Simulation summary

[optB88-vdW] Ca₄IrCu (space group #15), (001) facet, film 8.0 angstroms in thickness (remark: doubtful: it includes the strain energy of another functional's geometry): surface formation energy = 0.78 J m-2
[DFT-LDA] ScTiIr (space group #189), (10-10) facet, film 9.4 angstroms in thickness: vacuum work function = 2.96 eV
[DFT (PBEsol)] PdNiSb (space group #216), (110) facet, film 8.3 angstroms in thickness: vacuum work function = 4.83 eV
[hybrid DFT (HSE06)] antiferrodistortive SrTiO₃, Co atom occupying a Ti lattice site (CoTi), 1/8 substitution (remark: doubtful: the run may have ended in a false, metastable or unconverged electronic or spin state): computed largest eigenvalue gap in the neighborhood of the Fermi level = 0.994 eV, computed energy gap between occupied and unoccupied states = 0.994 eV, M_tot per cell = 1 μ_B, highest spin magnetic moment among all atomic sites = 1.111 μ_B [measured: undoped SrTiO3 (perovskite, I4/mcm): band gap = 3.22 eV (single crystal, 8 K, photoluminescence)]